First-principles data

compound; symmetry; case; experimental value; method; remark; result
Ti4C3P; R-3m, rhombohedral; (01-18) facet; -; RPBE; on (01−18), next to C and Ti; "activation barrier Ea for dissociating gaseous N2 on the surface, calculated with the RPBE functional 2.43 eV; E_ads(dissociated N2, adjacent fragments, RPBE) 0.05 eV"
PbZrO3; Pbam, orthorhombic; Sr(Zr) defect; -; the study of a defect (r²SCAN, along one configuration coordinate); -; "FWHM of the defect emission band at 300 K 0.75 eV; Huang-Rhys factor of the defect 28.5"
SbAsSe3; Pnma; -; -; r²SCAN+D3; -; "calculated monolayer Eg,dir − Eg 0.24 eV; monolayer ionization potential 5.30 eV; ΔE_vac across an isolated layer 0.00 eV; calculated Eg(monolayer) − Eg(bulk) 0.37 eV; net sheet magnetisation of a free-standing layer 0 μB per nm²"
LiCu2SbS4; I-42m, tetragonal; gap: HSE06, wavelength: 589, thickness: 500; -; r²SCAN with independent particles and HSE06's gap, at long wavelengths; -; "zero-frequency IPA refractive index n(0) 2.89; static birefringence Δn (IPA) 0.232"
L21 Co2MnGa; -; -; -; r2SCAN meta-GGA; -; "density 8.80 g/cm^3; cohesion energy 4.10 eV/atom; DOS at the Fermi level 0.596 per eV per atom"
Ba2Y2O5; C2/m, monoclinic; Mg(Y) defect; -; r²SCAN, against HSE06's band edges; -; "EC − ED 3.52 eV; acceptor ionization energy 1.00 eV; depth ΔE of the deepest defect level from the closer of Ec and Ev 1.00 eV"
Sr2MgTi3O9; P4/mmm, tetragonal; (001) facet; -; HSE06, as a correction to r²SCAN+rVV10; "a learned potential puts a cut that couldn't be used 0.33 J/m² lower; the crystal distorts in a learned potential"; "ionization energy I from DFT-HSE06 7.55 eV; electron affinity χ calculated with HSE06 4.17 eV"
TaV2C; Cmcm; -; -; r2SCAN meta-GGA; -; "density 10.39 g/cm^3; decomposition energy ΔEd (compound minus competing phases) 56 meV per atom; cohesion energy 6.67 eV/atom; DOS at the Fermi level 0.36 per eV per atom"
Sr2P2S6; P21/c, monoclinic; -; -; r2SCAN meta-GGA; -; enthalpy of formation -1.33 eV/atom
Co4Ir5; Immm, orthorhombic; -; -; r2SCAN meta-GGA; 73% if the elements aren't told apart; Wulff area ratio A_{hkl}/A_total for the dominant form 39 %
Zr2Mn3Ni4; C2/m, monoclinic; -; -; r2SCAN meta-GGA; -; enthalpy of formation -0.27 eV/atom
rock-salt LaN; Fm-3m; -; volume 18.62 Å³/atom (diffraction); r2SCAN meta-GGA; -; average volume per atom 18.7 Å3/atom
K6MgO4; P63mc, hexagonal; (10-10) facet; -; r²SCAN+rVV10; -; γ_surf 0.41 J/m^2
PtS; P42/m, tetragonal; -; "PtS (P42/mmc): cohesive energy 4.83 eV per atom; PtS (cooperite, P42/mmc): density 10.254 g/cm³ (298 K, X-ray diffraction)"; r²SCAN+rVV10; -; "density 11.08 g/cm^3; decomposition energy ΔEd (compound minus competing phases) 15 meV per atom; cohesion energy 5.10 eV/atom"
BaGa2SiS6; P1, triclinic; neutral V(S) defect, S-rich; -; r2SCAN meta-GGA; -; energy of formation 2.08 eV
Li3Zn(CO3)(PO4); P21; -; -; r2SCAN meta-GGA; -; net magnetic moment μ 0.00 μB/atom